Calculated properties

## TiH [P63/mmc]
r²SCAN results
formation energy: -0.3 eV/atom

## KInSe₂ [I-42d, tetragonal]
r²SCAN results
calculated direct gap Eg^dir: 1.87 eV
experiment: KInSe2 (C2/c): optical gap 2.71 eV (at an unstated temperature, from a Tauc plot of absorption, on a film)

## MAX-phase Sc₂GaC
r2SCAN+rVV10 results
volume: 17 Å3/atom

## CsCuZrSe3 [Cmcm], gap: own, wavelength: 589, thickness: 500
r2SCAN+rVV10 with independent particles and r2SCAN+rVV10's gap, where absorption reaches 1 per μm results
absorption onset (α = 1 μm⁻¹): 0.57 eV

## Na₂PdAs₂ [Cmcm, orthorhombic]
r2SCAN, of the electrons alone, at long wavelengths results
birefringence Δn: 0.938
n: 3.641

## Ni₂Si₃ [P-3m1, trigonal]
r²SCAN results
mass density: 5.39 g cm⁻³
E_compound − E_competing phases: 205 meV atom⁻¹
cohesive energy (E_coh): 4.86 eV/atom
DOS at the Fermi level: 0.43 per eV per atom

## Co2Sn3Te3 [R-3]
r²SCAN results
mass density: 7.41 g cm⁻³
E_compound − E_competing phases: 28 meV atom⁻¹
cohesive energy (E_coh): 3.44 eV/atom
experiment: CoSn1.5Te1.5 (alloy, trigonal, R-3): density 7.5 g/cm³ (calculated from X-ray cell)

## KBaTiTaO₆ [R3m, rhombohedral]
r²SCAN results
formation energy: -3.2 eV/atom